Calculated properties

O8 Si3 Ti1 (P-4, tetragonal), at the lattice parameters of GeSi3O8
functional: HSE
calculated lowest direct band-gap energy E_dir: 6.592 eV

Pb5 S2 Sn1 Te4 (Cm, monoclinic)
functional: HSE
calculated lowest direct band-gap energy E_dir: 0.993 eV
directional harmonic mean hole mass ⟨1/mh*⟩⁻¹: 0.161 mₑ

ordered Hf0.5Zr0.5O2 (P-4m2, tetragonal)
functional: DFT-LDA
calculated lowest direct band-gap energy E_dir: 4.274 eV

CaBiS2Br (C2/m), +3% biaxial strain in the (010) plane, other dimensions held
functional: GW (G0W0@PBE)
calculated lowest direct band-gap energy E_dir: 3.198 eV

Mg1 S6 Sr5 (C2/m, monoclinic), uniaxially strained by +1.2% along [010]
functional: HSE
calculated lowest direct band-gap energy E_dir: 4.003 eV
energy difference ΔE with respect to the unstrained lattice: 0.898 meV/atom
uniaxial normal stress (compression negative): 0.925 GPa

MgTe (P42/mnm)
functional: GW (G0W0@r2SCAN)
calculated lowest direct band-gap energy E_dir: 4.084 eV
experimental value: MgTe (F-43m): band gap 3.5 eV (quoted in the Experimental column of Table 1)

Be4 Cd1 S4 Se1 (I-4m2, tetragonal)
functional: r²SCAN
calculated lowest direct band-gap energy E_dir: 3.241 eV

Al2 Se5 (I4/m, tetragonal), uniaxially strained by +1% along [100]
functional: evGW0@r2SCAN
calculated lowest direct band-gap energy E_dir: 2.919 eV

Cd2SnO4 (C2/m)
functional: HSE
calculated lowest direct band-gap energy E_dir: 2.014 eV

In2GaAlAs4 (Cm)
functional: B1WC
calculated lowest direct band-gap energy E_dir: 0.883 eV

CaO2 (Immm)
functional: DFT-LDA
calculated lowest direct band-gap energy E_dir: 2.317 eV

ordered In0.25Ga0.75P (Amm2, orthorhombic)
functional: HSE
calculated lowest direct band-gap energy E_dir: 1.978 eV

Ba1 O6 Ta2 (P-31m, trigonal), ε_biax = +3% in the (11-20) plane, all other strains zero
functional: mBJ
calculated lowest direct band-gap energy E_dir: 5.681 eV
experimental value: unstrained Ba1 O6 Ta2 (tetragonal, P4/mbm): band gap 3.8 eV

Cd2 Se1 Te4 Zn3 (R3m, rhombohedral)
functional: GGA-PBEsol
calculated lowest direct band-gap energy E_dir: 0.522 eV

In1 Na1 S2 (R-3m, rhombohedral)
functional: mTASK
calculated lowest direct band-gap energy E_dir: 3.457 eV

Ga2 Ge2 O7 (C2/m, monoclinic), at the lattice parameters of Sc2Ge2O7
functional: HSE
calculated lowest direct band-gap energy E_dir: 3.468 eV

CsCdP (P-6m2)
functional: HSE
calculated lowest direct band-gap energy E_dir: 1.032 eV

La1 Se2 (Immm, orthorhombic), ε_biax = +1.5% in the (010) plane
functional: r2SCAN0+SOC
calculated lowest direct band-gap energy E_dir: 2.951 eV
energy difference ΔE with respect to the unstrained lattice: 3.585 meV/atom
average of the two in-plane principal stresses (tension taken as positive): 1.262 GPa

As1 Br3 Cd1 Cl3 Rb1 (P1, triclinic)
functional: r²SCAN
calculated lowest direct band-gap energy E_dir: 3.499 eV

CO2 (P42/mnm), at 4 GPa
functional: HSE06+D3
remark: doubtful: two programs disagree under rVV10
calculated lowest direct band-gap energy E_dir: 9.255 eV

Ba2 C1 F2 N2 (P-3m1, trigonal), at the lattice parameters of Sr2CN2F2
functional: B1WC
calculated lowest direct band-gap energy E_dir: 5.565 eV

Al1 Ga3 In2 P6 (P3m1, trigonal)
functional: sX-LDA
calculated lowest direct band-gap energy E_dir: 1.225 eV

Ga3 In1 Se2 Te2 (R3m, rhombohedral), ε_biax = +1% in the (0001) plane
functional: SCAN+rVV10
calculated lowest direct band-gap energy E_dir: 0.271 eV

Al1 Hg2 I4 In1 (P1, triclinic), ε_biax = +0.75% in the (001) plane
functional: HSE
calculated lowest direct band-gap energy E_dir: 2.931 eV

ordered Cd0.75Hg0.25Te (R3m, rhombohedral), pressurized to 0.5 GPa
functional: HSE12
calculated lowest direct band-gap energy E_dir: 1.225 eV
experimental value: Cd0.75Hg0.25Te (alloy, F-43m): optical gap 1.03 eV (film, electrodeposited, annealed at 300 C, optical absorption)

rhombohedral BiFeO3 (R3c), -1% biaxial strain in the (0001) plane
functional: r²SCAN
calculated lowest direct band-gap energy E_dir: 1.950 eV

In2 N4 Si1 Zn1 (I-42m, tetragonal), at the lattice parameters of ZnIn2GeN4
functional: mBJ
calculated lowest direct band-gap energy E_dir: 1.956 eV

Ba2 Ca1 O3 (C2/c, monoclinic)
functional: HSE
calculated lowest direct band-gap energy E_dir: 4.541 eV

Al1 As4 B1 Ga2 (P-42m, tetragonal)
functional: GGA-PBEsol
calculated lowest direct band-gap energy E_dir: 0.915 eV

Ba4SrTe5 (R-3m), +1.2% uniaxial strain along [0001]
functional: optB88-vdW
calculated lowest direct band-gap energy E_dir: 2.031 eV

Al1 Fr1 Te2 (P6_3/mmc, hexagonal)
functional: HSE
calculated lowest direct band-gap energy E_dir: 1.583 eV
directional harmonic mean hole mass ⟨1/mh*⟩⁻¹: 0.473 mₑ

Mg2 S1 Te4 Zn3 (R3m, rhombohedral)
functional: PBEsol+U
calculated lowest direct band-gap energy E_dir: 1.332 eV